DFT results

1. trigonal ZrSSe (P3m1, No. 156), in the SnSSe lattice: PBE0@PBE calculated smallest direct gap 2.937 eV
2. trigonal InGaAl4As6 (P3m1, No. 156): PBEsol calculated smallest direct gap 0.608 eV
3. SbInSeTe2, sheet: HSE06 calculated smallest direct gap 1.158 eV
4. cubic HfO2 (Fm-3m): HSE06@PBE calculated smallest direct gap 5.615 eV [measured: HfO2 (monoclinic, P21/c): smallest direct gap 5.61 eV (powder, 300 K, diffuse reflectance)]
5. tetragonal In3P2As (I-4m2, No. 119): HSE06@PBE calculated smallest direct gap 1.090 eV
6. orthorhombic BaSrZr2O6 (Amm2, No. 38), +1.5% (100) biaxial strain: SCAN calculated smallest direct gap 4.196 eV
7. rhombohedral Ti2PtNiSn2 (R3m, No. 160): GW (G0W0 from PBEsol) calculated smallest direct gap 1.241 eV
8. Zr2S3Se (P3m1): HSE06@PBE calculated smallest direct gap 2.104 eV